Simulation summary

We ran HSE06+D3 on Sn2SiGeS4Se4 (P-1, No. 2) and found that its average distance between Si and its 6 nearest neighbours is 2.399 angstrom.

When La2SSe2 (Cmcm) is calculated with BEEF-vdW, the strong-absorption onset (α = 10 μm⁻¹) is 2.348 eV, the reflectance R at λ = 589 nm is 30.05 %, the real refractive index (589 nm) is 3.408, the 589 nm extinction coefficient is 0.235, the real refractive index (193 nm) is 1.860 and the 193 nm extinction coefficient is 1.988.

When a (110) slab of HfCu2In (thickness ~9 Å, Co replacing the outermost Cu atoms) is calculated with HISS, the calculated VBM–CBM gap is 0.00 eV.

We ran DFT-HSE06 on Ba3Si2As4 (C2/c) and found that its volume per atom is 30.7 Å³/atom. Experiment gives it a volume of 30.00 Å³/atom (diffraction).

We ran vdW-DF3-opt1 on the (100) surface of BaZrIr (P4/nmm) (11.7 Å film) (remark: doubtful: it includes the strain energy of another functional's geometry) and found that its surface energy γ is 1.17 J/m2.

When Zr3NiCu2Al3 (P-62m, No. 189) is calculated with DFT (LDA) (remark: doubtful: it includes the strain energy of another functional's geometry), the heat of formation is -0.55 eV per atom.

We ran DFT-PBEsol on the (010) surface of LaGaSe2 (Pmc21) (11.6 Å film) and found that its ionization potential (IP) is 3.20 eV.

When a neutral cadmium interstitial in CdSn5Te6 (C2/m, No. 12) (calculated in a cell of 36 atoms) is calculated with DFT-PBEsol, the calculated energy separation between the highest filled and lowest empty states is 0.000 eV.